PET-MAD-S 1.6 (machine-learned potential) gives Ti4Hf3N7 (space group R-3m, no. 166) a V/N of 10.4 Å3/atom.
MACE-MPA-0 (machine-learned potential) gives CdTl2Se2O6 (space group R-3m, no. 166) a V/N of 17.9 Å3/atom.
EAM (force field) gives CoAg (space group Pm-3m) a V/N of 14.2 Å3/atom.
PBE gives Mg3SnSe2Te2 (space group Pmmm) a V/N of 26.2 Å3/atom.
PBE gives RuMo5N6 (space group P-3m1) a V/N of 10.0 Å3/atom.
PET-OMat-S (machine-learned potential) predicts that Al2In3As3P2 (space group R3m, no. 160) has a V/N of 25.8 Å3/atom.
MACE-MPA-0 (machine-learned potential) gives GaAlF6 (space group R-3, no. 148) ((0001) plane strained biaxially by +2.25%) a V/N of 12.4 Å3/atom.
PBEsol predicts that SnZnAsSb (space group R3m, no. 160) (+1% [1-100] uniaxial strain) has a V/N of 27.9 Å3/atom.
PBE predicts that LuLaO3 (space group P2_1/m, no. 11) has a V/N of 14.6 Å3/atom.
PBEsol predicts that Ta2HfO6 (space group P-3m1, no. 164) has a V/N of 10.2 Å3/atom.
PBE gives SnNbPb2Se6 (space group P4/mmm, no. 123) a V/N of 28.8 Å3/atom.
PBE gives AlGaZnO4 (space group R3m) (-3% uniaxial strain along [11-20]) a V/N of 10.6 Å3/atom.
PET-OMat-S (machine-learned potential) predicts that Ru3Pt2CoFe2 (space group Pmm2, no. 25) has a V/N of 13.2 Å3/atom.
EAM (force field) gives FeAg3 (space group Fm-3m, no. 225) a V/N of 16.0 Å3/atom.
When unstrained InSb (F-43m) is measured, the volume is 33.85 Å³/atom (diffraction). PET-MAD-S 1.6 (machine-learned potential) gives zinc-blende InSb (space group F-43m) (-0.5% uniaxial strain along [111]) a V/N of 34.9 Å3/atom.
PBE+U predicts that Fe3Mn2O8 (space group Cmce, no. 64) has a V/N of 11.6 Å3/atom.